Computed values

At the PBE+D3(BJ) level, the bismuth niobium carbide BiNbC2 (space group P3m1) shows a theoretical density of 7.976 g cm⁻³, an average nearest-neighbour interatomic distance of 2.186 Å, a cell parameter a of 3.604 Å, a c lattice constant of 12.06 Å and a mean first-shell distance at the Nb site of 2.124 Å.

According to r²SCAN, 8H-SiC (under uniaxial strain of -3% in the [0001] direction) has a volume per atom of 10.1 Å^3/atom. In experiments on unstrained SiC (8-layer polytype, P63mc), the volume is 10.34 Å³/atom (diffraction).

At the PET-OMAD-S (machine-learned potential) level, LiBe2SnGe (space group P4/nmm) shows a compression modulus of 64 GPa.

At the GGA-PBEsol level, WVGeSi3 (space group Cm) shows a near-Fermi-level density of states (DOS, window half-width ≈ 0.2 eV) of 0.335 states/eV per atom.

At the GGA-PBE level, NaCl-type SnSb shows a volume per atom of 29.5 Å^3/atom. Experiment gives it a volume of 28.79 Å³/atom (diffraction).

According to GGA-PBE, ordered Zr0.25Hf0.75Si (space group Pm) (at the lattice parameters of ZrTi3Si4) has a near-Fermi-level density of states (DOS, window half-width ≈ 0.2 eV) of 0.212 states/eV per atom.

According to GFN1-xTB (tight binding), spinel TiS2 (at a pressure of 4 GPa) (remark: without LO-TO splitting) has a highest optical phonon frequency at Γ of 366 cm⁻¹.

At the GGA-PBE level, Y6AuCd (space group Pm-3) (at 6 GPa) shows a cell parameter a of 5.868 Å, a theoretical density of 6.927 g cm⁻³, an average nearest-neighbour interatomic distance of 3.000 Å and an average of the 14 shortest interatomic distances from the Y site of 3.410 Å.

According to GGA-PBEsol, ordered CdSe0.2Te0.8 (space group I4/mmm) (under uniaxial strain of +1% in the [110] direction) has a cell parameter a of 4.209 Å, a c lattice constant of 29.68 Å, a theoretical density of 7.271 g cm⁻³, an average nearest-neighbour interatomic distance of 2.896 Å, a shortest Cd–neighbor distance in the first coordination shell of 2.794 Å and a longest Cd–X distance (X = first-shell neighbor) of 3.084 Å.

According to r²SCAN, WTaCN (space group Pm) (+4.5% biaxial strain in the (001) plane, other dimensions held) has a near-Fermi-level density of states (DOS, window half-width ≈ 0.4 eV) of 0.327 states/eV per atom, a strain energy of 102.2 meV per atom and an average in-plane normal stress (+ tensile, − compressive) of 30.46 GPa.

At the GGA-PBEsol level, FeNi intermetallic (space group R-3m) (remark: doubtful) shows a near-Fermi-level density of states (DOS, window half-width ≈ 0.2 eV) of 0.851 states/eV per atom.

At the GGA-PBE level, the hafnium niobium oxide Hf3NbO8 (space group Pmm2) (under uniaxial strain of -2.25% in the [001] direction) shows a volume per atom of 10.9 Å^3/atom.